Within HSE06, the (110) surface of Ta₂Ca₂O₇ (C2/m) (thickness t = 16.3 Å) is found to have a calculated min. direct gap of 5.700 eV.
ordered Hf₁.₅Zr₀.₅Pd (P4mm) was studied in HSE06, where its density of electronic states g(E) within roughly 0.2 eV on either side of the Fermi level equals 0.508 states/eV per atom.
Within HSE06, ordered Ba₀.₅Ca₁.₅CoNaN (Fmmm) is found to have a density of electronic states g(E) within roughly 0.4 eV on either side of the Fermi level of 0.433 states/eV per atom and a ΔH_mix relative to Ba₂CoNaN (P4/mmm) and Ca₂CoNaN (P4/mmm) of 36.29 meV atom⁻¹.
Within MVS, GaCoRuV (P4mm) is found to have a total magnetic moment per atom of 0.3 μ_B/atom. When GaCoRuV (alloy, Pm-3m) is measured, the saturation moment per atom is 0.21 μB (5 K, VSM magnetisation isotherm up to 40 kOe).
Within HSE06, the neutral point defect Ge_Se (site 3 of 5) in Ge₇SSe₅Te (Cm) (cell size N_atoms = 42) is found to have a calculated largest energy gap near the Fermi level of 0.345 eV and a calculated energy of the lowest unoccupied state relative to the highest occupied state of 0.000 eV.
Within r²SCAN-L, the neutral point defect V_Ti (site 1 of 2) in GaTi₆Si (P-6m2) (cell size N_atoms = 24) is found to have a density of electronic states g(E) within roughly 0.4 eV on either side of the Fermi level of 1.077 states/eV per atom.
Within mTASK, a (010) film of SrSn2Se3 (about 11 Å thick (on the ordered crystal's own axes)) is found to have a calculated min. direct gap of 1.720 eV.
The (100) surface of Cu₅Pd₄ (I4/mmm) (thickness t = 8.0 Å) was studied in HSE06 (remark: doubtful: it includes the strain energy of another functional's geometry), where its specific surface energy equals 1.5 J m⁻².